Compound  Symmetry  Case  measured  Theory  Volume [Å³ per atom]
delta-TiN  -  -2.4% uniaxial deformation along [110]  unstrained TiN (Fm-3m): volume = 9.49 Å³/atom (diffraction)  MEAM (force field)  9.4
ZnO  F-43m  -2% uniaxial strain along [001]  unstrained ZnO (P63mc): volume = 11.90 Å³/atom (298 K, diffraction)  DFT (PBEsol)  11.7
rutile SnO₂  P4₂/mnm, No. 136  (001)-plane biaxial strain: -2.4%  unstrained SnO2 (P42/mnm): volume = 11.91 Å³/atom (diffraction)  PET-MAD-S 1.6 (machine-learned potential)  11.7
kotulskite (PdTe)  P63/mmc  at 1 GPa  PdTe (P63/mmc) at ambient pressure: volume = 21.17 Å³/atom (diffraction)  PET-OMAD-S (machine-learned potential)  20.9
rhombohedral HfSiC₂  R3m, No. 160  +2% uniaxial deformation along [0001]  -  MACE-MPA-0 (machine-learned potential)  13.6
body-centered cubic Nb  -  under 4 GPa  Nb (Im-3m) at ambient pressure: volume = 18.56 Å³/atom (diffraction)  PET-OMAD-S (machine-learned potential)  17.1
MgCdZnTe3  P3m1  -  -  DFT (PBEsol)  31.8
tetragonal Al₃PSb₂  I-4m2, No. 119  -  -  DFT (LDA)  25.3
zinc-blende CuBr  -  under 1.5 GPa  CuBr (F-43m) at ambient pressure: volume = 23.09 Å³/atom (diffraction)  DFT (PBEsol)  21.3
CsCl-type CsBr  Pm-3m, No. 221  -  -  DFT (PBEsol)  38.3
Si2GeSn  P-4m2  +1% biaxial strain in the (001) plane  -  DFT (LDA)  23.8
tetragonal ordered Hf₀.₅Zr₀.₅SiO₄  I-4m2, No. 119  -  -  DFT (PBE)  11.1
ZB InP  -  under 4 GPa  InP (F-43m) at ambient pressure: volume = 25.41 Å³/atom (diffraction)  DFT (PBE)  24.9
fcc Cu  -  -  volume = 11.81 Å³/atom (diffraction)  MEAM (force field)  11.8
bcc Rb  -  under 8 GPa  Rb (Im-3m) at ambient pressure: volume = 88.23 Å³/atom (77 K, diffraction)  DFT (PBEsol)  40.7
orthorhombic B₃P₂N  Imm2, No. 44  -  -  PET-OMAD-S (machine-learned potential)  9.5